crystal; symmetry; system; measured; theory; result
BaSrAlTaO6; F-43m, #216; -; -; DFT-LDA; volume 11.9 Å3/atom
Y2Se3; R-3c, #167; -; -; GGA-PBEsol; "lowest Γ-point phonon frequency excluding acoustic modes (imaginary reported as negative) 52.30 1/cm; orientationally averaged electronic relative permittivity εr,∞ 7.445; Tr(κL)/3 at 300 K 2.796 W/(m·K); phonon thermal conductivity κph in the plane normal to c at 300 K 2.360 W/(m·K); c-axis lattice thermal conductivity at 300 K 3.668 W/(m·K); directionally averaged lattice thermal conductivity at 300 K without isotope scattering 2.820 W/(m·K)"
Na2CuSnCl6; R3, #146; -; -; PET-MAD-S 1.6 (machine-learned potential); volume 23.9 Å3/atom
CdCN2; R-3m, #166; -0.8% (11-20) biaxial strain; unstrained CdCN2 (R-3m): volume 13.10 Å³/atom (diffraction); HSE06 hybrid DFT; volume 13.3 Å3/atom
TiAs2O6F2; P-3, #147; -; -; PBEsol+DMFT; "maximum long-time d-shell magnetic moment in the paramagnetic phase 0.035 Bohr magnetons; maximum instantaneous local moment of a d shell 1.163 Bohr magnetons"
In2GaP2As; C2; -; -; GGA-PBEsol; formation energy -0.25 eV/atom
MgZn2Hg2Te5; Imm2, #44; -; -; HSE06 hybrid DFT; volume 32.4 Å3/atom
Cu5Al; P-62m; -; -; r2SCAN meta-GGA; formation energy -0.14 eV/atom